Calculated properties

tetragonal LaMgPdGe2 (I-4m2) by r²SCAN => plasma frequency along the a axis 4.1 eV, c-axis plasma frequency 3.5 eV
orthorhombic LaNi2AsN (Cmcm) by r²SCAN => plasma frequency along the a axis 3.3 eV, Drude plasma frequency along b 2.8 eV, c-axis plasma frequency 3.3 eV
gold by PBEsol+SOC => plasma frequency 8.6 eV, r.m.s. band velocity at the Fermi level 1.27 ×10⁶ m/s, Fermi-level density of states g(E_F) summed over spin 0.30 per eV per atom, λ_e-ph 0.19, electron–phonon transport coupling constant λ_tr 0.19, λ_tr-weighted median phonon energy 9.0 meV [expt.: plasma energy 8.83 eV (optical constants), electron–phonon coupling constant 0.13 (femtosecond pump-probe reflectivity)]
antiperovskite SrPt3P by PBEsol+SOC => plasma frequency along the a axis 3.1 eV, c-axis plasma frequency 4.0 eV
trigonal YScPt2Ga2 (P-3m1) by PBEsol+SOC => plasma frequency 4.7 eV, r.m.s. band velocity at the Fermi level 0.58 ×10⁶ m/s, Fermi-level density of states g(E_F) summed over spin 0.46 per eV per atom, λ_e-ph 0.62, electron–phonon transport coupling constant λ_tr 0.70, λ_tr-weighted median phonon energy 7.6 meV
tetragonal Pd6AlSe2 (I4mm) by r²SCAN => plasma frequency 2.9 eV, r.m.s. band velocity at the Fermi level 0.36 ×10⁶ m/s, Fermi-level density of states g(E_F) summed over spin 0.42 per eV per atom, λ_e-ph 0.51, electron–phonon transport coupling constant λ_tr 0.57, λ_tr-weighted median phonon energy 8.0 meV
La3Mg2Ag3In (Amm2) by r²SCAN => plasma frequency 3.0 eV, r.m.s. band velocity at the Fermi level 0.31 ×10⁶ m/s, logarithmic average phonon frequency ω_log 8.4 meV, λ-weighted rms phonon frequency √⟨ω²⟩ 11 meV, λ⟨(ħω)²⟩ 77 meV², median phonon energy weighted by α²F(ω)/ω 8.1 meV
tetragonal Cu8Si (I4/mmm) by r²SCAN => plasma frequency along the a axis 7.3 eV, c-axis plasma frequency 7.9 eV
CuAu-I-type platinum manganese by GGA-PBEsol => ħω_p for each spin channel 1.7 eV, density of states at the Fermi level per spin 0.067 per eV per atom, spin-resolved e–ph coupling parameter, either spin 0.05, transport EPC parameter in each spin channel 0.058
cubic MgPd2Sb (Fm-3m) by r²SCAN => plasma frequency 5.8 eV, r.m.s. band velocity at the Fermi level 0.86 ×10⁶ m/s, Fermi-level density of states g(E_F) summed over spin 0.30 per eV per atom, λ_e-ph 0.80, electron–phonon transport coupling constant λ_tr 0.95, λ_tr-weighted median phonon energy 5.9 meV [expt.: electron–phonon coupling constant 0.56 (full Heusler (MnCu2Al type), ceramic, by McMillan's formula, heat capacity with inverted McMillan formula)]
cubic Sr3Ir4Ga4 (I-43m) by PBEsol+SOC => plasma frequency 2.1 eV, r.m.s. band velocity at the Fermi level 0.23 ×10⁶ m/s, logarithmic average phonon frequency ω_log 12 meV, λ-weighted rms phonon frequency √⟨ω²⟩ 14 meV, λ⟨(ħω)²⟩ 110 meV², median phonon energy weighted by α²F(ω)/ω 13 meV
tetragonal EuAu2Al2 (P4/nmm) by GGA-PBEsol => ħω_p for each spin channel 2.7 eV, density of states at the Fermi level per spin 0.35 per eV per atom, spin-resolved e–ph coupling parameter, either spin 0.35, transport EPC parameter in each spin channel 0.37